Crystal  Symmetry  Case  Functional  Atomic volume [Å³/atom]  expt.
AlGa2As3  Imm2  ε_[010] = +2%, uniaxial  GGA-PBEsol  23.2  -
MnAgK2F6  Fm-3m  -  MACE-MPA-0 (machine-learned potential)  16.5  -
Sr2HfPbO6  Fm-3m  at 4.5 GPa  MACE-MPA-0 (machine-learned potential)  14.4  -
B2 RuAl  Pm-3m  -1.6% uniaxial strain along [001]  r2SCAN+rVV10  13.1  unstrained RuAl (Pm-3m): volume = 13.39 Å³/atom (diffraction)
ordered Ge0.25Si0.75O2  Immm  -  rigid-ion Morse (force field)  8.6  -
SnZn3Se3Te  Pm  -  rVV10  27.6  -
selenium diiodide  P42/mnm  -  r2SCAN+D3(BJ)  42.0  -
Sc2O3  P-3m1  -  GGA-PBE  11.2  Sc2O3 (Ia-3): volume = 11.96 Å³/atom (diffraction)
hafnium nitride  P63/mmc  -  DFT-LDA  11.1  HfN (Fm-3m): volume = 11.53 Å³/atom (diffraction)
ZrCdPbTe4  R3m  -  SevenNet-l3i5 (machine-learned potential)  33.5  -
TiZrSr2O6  P4/mmm  -  GGA-PBE  13.4  -
Mo3Ag  Pm-3m  -  EAM (force field)  17.5  -
K3ClI2  P-3m1  -1.2% biaxial strain in the (11-20) plane  MACE-MPA-0 (machine-learned potential)  40.5  -
Ba2TiMoO6  P4/mmm  -  PET-MAD-S 1.6 (machine-learned potential)  13.0  -
ordered W0.75Mo0.25Si2  C2/m  under 4 GPa  GGA-PBEsol  13.2  -
GaAuTe2  R-3m  under 4 GPa  PET-OMat-S (machine-learned potential)  23.6  -